{"formula": "In3Pt2Sc3", "sg": "P-62m", "xc": "r2SCAN", "volume [Å^3/atom]": 20.2}
{"formula": "AmCoCsS3", "sg": "Cmcm", "xc": "r2SCAN+rVV10", "volume [Å^3/atom]": 26.6}
{"formula": "Ni2Pt2SnSi", "sg": "P4mm", "xc": "r2SCAN", "volume [Å^3/atom]": 14.3}
{"formula": "Al3Ca3Si2Zn", "sg": "P-62m", "xc": "r2SCAN", "volume [Å^3/atom]": 20.4}
{"formula": "Ag5F12Pd2", "sg": "P-1", "xc": "r2SCAN", "volume [Å^3/atom]": 14.7}
{"formula": "NbO9Sr3Ti2", "sg": "P-3m1", "xc": "r2SCAN+U", "volume [Å^3/atom]": 12.4}
{"formula": "cubic Laves phase Ir2Np", "expt.": "volume 17.64 Å³/atom (diffraction)", "xc": "r2SCAN", "volume [Å^3/atom]": 18.1}
{"formula": "TiO", "sg": "P-6m2", "expt.": "TiO (Fm-3m): volume 9.89 Å³/atom (diffraction)", "xc": "r2SCAN+U", "volume [Å^3/atom]": 9.7}
{"formula": "NbVW4", "sg": "P4/mmm", "xc": "r2SCAN", "volume [Å^3/atom]": 15.7}
{"formula": "MnRbSe3Ti", "sg": "P21/m", "xc": "r2SCAN+rVV10", "volume [Å^3/atom]": 25.1}
{"formula": "Ba2Ir3PdSn4", "sg": "P-4m2", "xc": "r2SCAN", "volume [Å^3/atom]": 23.6}
{"formula": "H3O8P2Rb3", "sg": "C2/m", "xc": "r2SCAN", "volume [Å^3/atom]": 14.2}
{"formula": "Ag4Ba2In3Sn", "sg": "P-4m2", "xc": "r2SCAN", "volume [Å^3/atom]": 27.0}
{"formula": "Ti4C2SbTe", "sg": "P-6m2", "xc": "r2SCAN", "volume [Å^3/atom]": 15.0}
{"formula": "Bi2BrF5", "sg": "Immm", "xc": "r2SCAN", "volume [Å^3/atom]": 16.5}
{"formula": "AuCl2Cs4H", "sg": "P2/m", "xc": "r2SCAN+rVV10", "volume [Å^3/atom]": 40.7}
{"formula": "CaAg2In2", "sg": "C2/m", "xc": "r2SCAN", "volume [Å^3/atom]": 24.4}
{"formula": "monoclinic Ge2LaPt2", "sg": "P21/c", "xc": "r2SCAN", "volume [Å^3/atom]": 19.5}
{"formula": "CuHf2Nb", "sg": "P4/mmm", "xc": "r2SCAN", "volume [Å^3/atom]": 18.3}
{"formula": "Fe2GeHf", "sg": "Fm-3m", "xc": "r2SCAN", "volume [Å^3/atom]": 13.1}
{"formula": "LaNi3Si2", "sg": "P63/mmc", "xc": "r2SCAN", "volume [Å^3/atom]": 15.4}
{"formula": "RbLiTiI6", "sg": "P312", "xc": "r2SCAN+rVV10", "volume [Å^3/atom]": 41.1}
{"formula": "GeSc4Se2", "sg": "Cmcm", "xc": "r2SCAN", "volume [Å^3/atom]": 21.2}
{"formula": "F10SbTa", "sg": "P-1", "xc": "r2SCAN+rVV10", "volume [Å^3/atom]": 14.2}
{"formula": "BiCaLi", "sg": "P-62m", "xc": "r2SCAN+rVV10", "volume [Å^3/atom]": 26.1}
{"formula": "Pt3SiY2", "sg": "R-3m", "xc": "r2SCAN", "volume [Å^3/atom]": 18.0}
{"formula": "PdV4Se8", "sg": "F-43m", "xc": "r2SCAN", "volume [Å^3/atom]": 20.8}
{"formula": "Fe2O9Sr3W", "sg": "C2/m", "xc": "r2SCAN+U", "volume [Å^3/atom]": 12.3}
{"formula": "K6P6O18·3H2O", "sg": "P21/m", "expt.": "K2P2H2O7 (P-1): volume 14.23 Å³/atom (diffraction)", "xc": "r2SCAN", "volume [Å^3/atom]": 13.3}
{"formula": "Cl8CuMn2Pb", "sg": "Cmmm", "xc": "r2SCAN+U+rVV10", "volume [Å^3/atom]": 24.3}
{"formula": "AuNiO2", "sg": "P63/mmc", "xc": "r2SCAN+U", "volume [Å^3/atom]": 11.6}
{"formula": "Cl2Cs3ORb", "sg": "Immm", "xc": "r2SCAN+rVV10", "volume [Å^3/atom]": 37.3}